Simulation summary

DFT (r2SCAN) run on Zr2Cu in I4/mcm finished: magnetic moment = 0.00 μB per atom
DFT (r2SCAN) run on Al₂BiP in I-42d finished: r2SCAN high-frequency relative permittivity = 10.62
DFT (r2SCAN) run on Cu2B2Se3S in C2 finished: vertical energy gap from the conduction band edge to the next band up = 0.94 eV, closest approach in energy of the top valence band to the next lower band around the VBM = 0.27 eV, minimum eigenvalue of the hole effective-mass tensor = 0.24 m₀, maximum eigenvalue of the hole effective-mass tensor = 2.66 m₀, absolute VBM offset between spin channels = 0.00 eV, vertical energy spacing from the valence band edge to the next band below = 0.34 eV
r2SCAN+rVV10 run on Al₂GeTe in I-42d, neutral vacancy on the germanium sublattice, Ge-rich limit finished: formation energy E_f = 2.91 eV
hybrid DFT (HSE06) run on Ag2MgGeO4 in Pc finished: computed band gap = 2.14 eV
hybrid DFT (HSE06) run on beta-Zr₂N₂S finished: computed band gap = 1.43 eV [expt.: Zr2N2S (P63/mmc): optical gap 2.9 eV (film, nanostructure, 99 nm, ellipsometry)]
HSE06 with spin-orbit coupling run on LuInO₃ in Ibca finished: computed band gap = 3.59 eV
DFT (r2SCAN) run on Bi3GaS6 in Cmc21 finished: bulk modulus B_0 = 51 GPa
a search for surface states (r2SCAN) run on Ga₇AlAs₈ in F-43m finished: computed extent of unoccupied surface states into the band gap = 0.00 eV, computed extent of occupied surface states into the band gap = 0.00 eV, computed total extent of surface states into the band gap = 0.00 eV
DFT (r2SCAN) run on (1 0 1) tetragonal silicon(IV) sulfide surface finished: γ_surf = 0.76 J m⁻²
QSGW with the vertex run on platinum dinitride in Pa-3 finished: vertex-corrected QSGW band gap = 2.36 eV, E_g^dir (QSGW + vertex) = 2.70 eV
DFT (r2SCAN) run on Y2Ir2Al in Immm finished: formation energy from the elements = -1.00 eV per atom
DFT (r2SCAN) run on BaCaPrBiO₆ in P-1 finished: mean atomic volume = 15.9 A^3/atom
DFT (r2SCAN) run on (2 1 1) Ta₄W₅ surface in I4/mmm finished: electron work function = 4.37 eV
r2SCAN+rVV10 run on LaSc₄Au₅ in P4/mmm finished: G = 39 GPa, tensile modulus = 104 GPa
r2SCAN+rVV10 run on LiTi₄N₄ in I4/m finished: G = 136 GPa, tensile modulus = 330 GPa
r2SCAN+U run on K3NaFe2O8 in P-3m1 finished: largest site-resolved magnetic moment = 1.41 μ_B, magnetization = 0.00 T, energy of the lowest non-ferromagnetic order relative to the ferromagnetic state = -2 meV per magnetic atom
r2SCAN+D4 run on disilicon tritelluride in P-31m finished: crystallographic density D_x = 5.12 g/cm3, energy relative to competing phases = 108 meV/atom, density of states at the Fermi level = 0.41 per eV per atom [expt.: Si2Te3 (hexagonal, P-31c): density 4.5 g/cm³]
r2SCAN+rVV10 run on (0 1 0) ZnIn₂GeN₄ surface in Pmn2₁ finished: γ_surf = 1.80 J m⁻²
DFT (r2SCAN) run on BiAsS₃ in Pna2₁, neutral vacancy on the bismuth sublattice finished: total magnetic moment difference (cell with one vacancy minus perfect cell) = 1 μ_B
r2SCAN+rVV10 run on (1 0 1) Ag₂HgSe₂ surface in P2₁/c finished: γ_surf = 0.47 J m⁻²
the study of a defect (r2SCAN, against HSE06's band edges) run on Cu₂ZnGeTeS₃ in Cm, zirconium incorporated on the copper sublattice finished: formation energy of the defect with the Fermi level at mid-gap, under growth conditions that favour it = 3.44 eV
r2SCAN+rVV10 run on Cu₇Ti₁₀S₂₀ in Cm finished: crystallographic density D_x = 4.08 g/cm3, energy relative to competing phases = 52 meV/atom, cohesive energy = 5.02 eV per atom, density of states at the Fermi level = 0.45 per eV per atom [expt.: Cu0.70TiS2 (alloy, AgCrSe2 (h.t.) type, R-3m): density 4.04 g/cm³]
r2SCAN+rVV10 run on tin(II) oxide carbodiimide in Pccn finished: crystallographic density D_x = 4.96 g/cm3, energy relative to competing phases = 65 meV/atom, cohesive energy = 4.95 eV per atom